{"formula": "TaMnIrAl", "sg": "F-43m", "case": "uniaxially strained by -0.75% along [111]", "xc": "MACE-MPA-0 (machine-learned potential)", "volume [Å³ per atom]": 14.2}
{"formula": "cubic double perovskite Sr2MnTeO6", "xc": "r²SCAN", "remark": "not the ground state", "volume [Å³ per atom]": 13.0}
{"formula": "WNi2", "sg": "P6/mmm", "xc": "EAM (force field)", "volume [Å³ per atom]": 13.0}
{"formula": "LaRuGeSi2", "sg": "Fmm2", "xc": "r²SCAN", "volume [Å³ per atom]": 18.7}
{"formula": "CaAg5In", "sg": "I-4m2", "xc": "HSE12s", "volume [Å³ per atom]": 20.9}
{"formula": "VRu3", "sg": "P63/mmc", "xc": "mBEEF", "volume [Å³ per atom]": 13.2}
{"formula": "TiSSe", "sg": "P3m1", "xc": "r2SCAN+D3(BJ)", "volume [Å³ per atom]": 20.7}
{"formula": "HfZr3O8", "sg": "P2/m", "xc": "GGA-PBEsol", "volume [Å³ per atom]": 12.7}
{"formula": "MgAgAs-type LuNiSb", "xc": "PET-OMAD-S (machine-learned potential)", "volume [Å³ per atom]": 19.9, "experimental value": "volume = 20.04 Å³/atom (diffraction)"}
{"formula": "MgIn2S4", "sg": "P-42m", "xc": "PET-MAD-S 1.6 (machine-learned potential)", "volume [Å³ per atom]": 25.4, "experimental value": "MgIn2S4 (Fd-3m): volume = 21.80 Å³/atom (diffraction)"}
{"formula": "Al2In2AsSb3", "sg": "C2", "xc": "PET-OMat-S (machine-learned potential)", "volume [Å³ per atom]": 31.3}
{"formula": "CaCu2O3", "sg": "Pmmn", "xc": "r²SCAN", "volume [Å³ per atom]": 12.2}
{"formula": "Fe3Ge", "sg": "Pm-3m", "case": "(001) plane strained biaxially by +1.6%", "xc": "r²SCAN", "volume [Å³ per atom]": 12.4, "experimental value": "unstrained Fe3Ge (P63/mmc): volume = 12.21 Å³/atom (diffraction)"}
{"formula": "L12 PtCu3", "xc": "SCAN+rVV10", "volume [Å³ per atom]": 12.2}
{"formula": "ScMg6Y", "sg": "P4/mmm", "xc": "LDA", "volume [Å³ per atom]": 22.7}
{"formula": "AgZn3InS5", "sg": "P1", "xc": "GGA-PBEsol", "volume [Å³ per atom]": 20.9}